First-principles data

LaNiSn2Ge [I4mm] was studied in HSE06 hybrid DFT, where its atomic volume equals 22 Å3/atom.
Within HSE06 hybrid DFT, MgBePH [P3m1] is found to have an atomic volume of 12 Å3/atom.
TaCuSn [P63/mmc] was studied in r2SCAN-L, where its atomic volume equals 17 Å3/atom.
In experiments on CaAl2O4 (P21/c), the volume is 12.76 Å³/atom (diffraction). monocalcium aluminate [P6322] was studied in DFT (PBEsol), where its atomic volume equals 13 Å3/atom.
Within HSE06 hybrid DFT, YAl2GaN4 [Pm] is found to have an atomic volume of 12 Å3/atom.
Experiment gives unstrained Bi2O2Se (I4/mmm) a volume of 18.49 Å³/atom (diffraction). bismuth oxyselenide [I4/mmm] (+1% [001] uniaxial strain) was studied in r2SCAN meta-GGA, where its atomic volume equals 19 Å3/atom.
YLuZrP3 [Cmcm] was studied in r2SCAN+SOC, where its atomic volume equals 21 Å3/atom.
Within HSE06 hybrid DFT, BaCaAg2As2 [P-3m1] (-2% (11-20) biaxial strain) is found to have an atomic volume of 24 Å3/atom.
Within DFT (PBEsol), Li6OTe2 [Fm-3m] is found to have an atomic volume of 17 Å3/atom.
Pt3Si2 [Cmcm] was studied in HISS, where its atomic volume equals 15 Å3/atom.
SrMgGa3 [I-4m2] was studied in HSE06 hybrid DFT, where its atomic volume equals 22 Å3/atom.
HgGaBr4 [P-1] (at 1.5 GPa) was studied in rVV10, where its atomic volume equals 29 Å3/atom.